Formula & Space group & System & Theory & Remark & Result & experiment \\
\hline
Mg4SnZnO6 & P-3m1 & - & r²SCAN & - & mean atomic volume 10 Å3/atom & - \\
red lead & Pbam & uniaxial strain ∥ [010]: +1.5% & r2SCANh & - & calculated E_g^dir 2.555 eV & - \\
Hf3SSe4Te & P3m1 & uniaxial strain ∥ [11-20]: +1% & r2SCAN+D3(BJ) & - & minimum optical phonon frequency ω_min at the Γ point (imaginary modes negative) 17.15 cm⁻¹ & - \\
LaYTl2TeS3 & Pm & - & r²SCAN & - & D_calc 5.862 g/cm³; mean NN distance 2.909 Å; cell length a 7.345 Å; cell length b 4.223 Å; c 8.170 Å; conventional-cell β 105.9 ° & - \\
LaScNi4In2 & P-6m2 & in the LaYNi4In2 lattice & GGA-PBEsol & - & phonon contribution to the basal-plane electrical resistivity at room temperature 21.83 uOhm cm; phonon contribution to the c-axis resistivity at room temperature 57.33 uOhm cm; λ_e-ph 0.383; conduction-electron mean free path at room temperature 5.280 nm & - \\
NbRuBi & F-43m & - & GGA-PBEsol & - & elastic tensor component C44 43.79 GPa; Poisson's ratio (Voigt–Reuss–Hill average) 0.361; polycrystalline longitudinal sound velocity 4.618 km s⁻¹; v_t (polycrystal) 2.155 km s⁻¹; elastic-constant Debye temperature T_D 265.1 K & - \\
ZrMo2VSi4 & Pmm2 & - & r²SCAN & - & D_calc 6.164 g/cm³; mean NN distance 2.570 Å; cell length a 3.163 Å; cell length b 7.924 Å; c 4.798 Å; mean Zr-site bond distance (CN = 12) 2.853 Å & - \\
Zr2PdCu3Al2 & P3m1 & - & EAM (force field) & - & Voigt–Reuss–Hill shear modulus 13.07 GPa; polycrystalline Young's modulus (Hill) 37.62 GPa; elastic tensor component C11 114.6 GPa; elastic tensor component C12 109.6 GPa; elastic tensor component C13 79.48 GPa; elastic tensor component C33 173.7 GPa & - \\
Sc3Ir2Ag & P4/mmm & - & HSE06 & - & mean atomic volume 18 Å3/atom & - \\
YInGa & P3m1 & - & GGA-PBEsol & - & mean atomic volume 22 Å3/atom & - \\
KNaCd2Bi2 & P4mm & - & PET-MAD-S 1.6 (machine-learned potential) & without LO-TO splitting & ω_max(Γ) 132 cm⁻¹ & - \\
Mn2Ga2Ge & P-3m1 & - & TM & doubtful: the cell isn't fully relaxed & calculated E_gap 0.0 eV & - \\
NaPtPS4 & I4/mcm & at p = 1 GPa & r²SCAN & - & cell length a 7.160 Å; c 12.41 Å; D_calc 3.939 g/cm³; mean NN distance 2.238 Å; d_min(Pt–first shell) 2.326 Å; first-shell Pt bond distance (max.) 2.326 Å & - \\
YAuOS & Cmme & - & HSE06 & - & ΔE_f -2.1 eV atom⁻¹ & - \\
Ni2ZnSb & Fm-3m & - & HSE06 & - & minimum optical phonon frequency ω_min at the Γ point (imaginary modes negative) 118.9 cm⁻¹ & - \\
NbMo2 & Cmcm & at p = 4 GPa & r²SCAN & without LO-TO splitting & ω_max(Γ) 270 cm⁻¹ & - \\
Pt2Pd3 & I4/mmm & - & EAM (force field) & - & bulk modulus K 253 GPa & - \\
Rb2LiBi & Cmcm & biaxially strained by +2% in the (001) plane & r²SCAN & - & calculated E_gap 0.7 eV & - \\
SrAgZn2Sn & Imm2 & - & r²SCAN & - & ΔE_f -0.3 eV atom⁻¹ & - \\
rutile magnesium fluoride & - & relaxed from the Pnnm structure & GGA-PBEsol & without LO-TO splitting & ω_max(Γ) 507 cm⁻¹ & highest zone-centre phonon = 515 cm⁻¹ (polarized Raman scattering at room temperature) \\
TaPd6Al & P4/mmm & - & GGA-PBEsol & - & elastic tensor component C33 303.0 GPa; elastic tensor component C44 121.4 GPa; Poisson's ratio (Voigt–Reuss–Hill average) 0.297; polycrystalline longitudinal sound velocity 5.352 km s⁻¹; v_t (polycrystal) 2.877 km s⁻¹; elastic-constant Debye temperature T_D 391.3 K & - \\
Ge4Si3C & Pm & - & GFN1-xTB (tight binding) & doubtful: it relaxed to a cell whose proportions differ from the given one's by over 8% & minimum optical phonon frequency ω_min at the Γ point (imaginary modes negative) 60.10 cm⁻¹ & - \\
CdN2 & P6/mmm & - & GGA-PBEsol & without LO-TO splitting & ω_max(Γ) 2265 cm⁻¹ & - \\
BeZnSi2Sb3P & P1 & - & SG4 & doubtful: it includes the strain energy of another functional's geometry & ΔE_f 0.0 eV atom⁻¹ & - \\
ScIrPtSn & I-4m2 & - & HSE06 & - & density of states within about 0.2 eV of the Fermi energy 0.084 states/eV per atom & - \\
C40 TiSi2 & P6222 & - & PET-MAD-S 1.6 (machine-learned potential) & - & ΔE_f -0.5 eV atom⁻¹ & TiSi2 (Fddd): formation enthalpy = -170.9 kJ/mol (powder, high-temperature calorimetry) \\
NbTa2W3 & P4/mmm & - & HSE06 & - & density of states within about 0.2 eV of the Fermi energy 0.615 states/eV per atom & - \\
NaTaOCl4 & C2 & biaxially strained by -2.4% in the (100) plane & LDA & - & mean atomic volume 20 Å3/atom & - \\
Lu2NiZnSi2 & Pmm2 & - & GGA-PBEsol & doubtful: it relaxed to a cell whose proportions differ from the given one's by over 8% & mean atomic volume 17 Å3/atom & - \\
InBSb2 & P-4m2 & uniaxial strain ∥ [100]: +2% & TM & - & mean atomic volume 25 Å3/atom & - \\
wurtzite AlSb & P63mc & - & GGA-PBEsol & - & ΔE_f -0.1 eV atom⁻¹ & AlSb (F-43m): formation enthalpy = -50.4 kJ/mol \\
ZrTiClF5 & I4mm & - & SOGGA & not the ground state & density of states within about 0.4 eV of the Fermi energy 0.435 states/eV per atom; spin polarisation of the electronic states near the Fermi level 94.44 %; max. atomic spin moment m_s 1.458 μB & - \\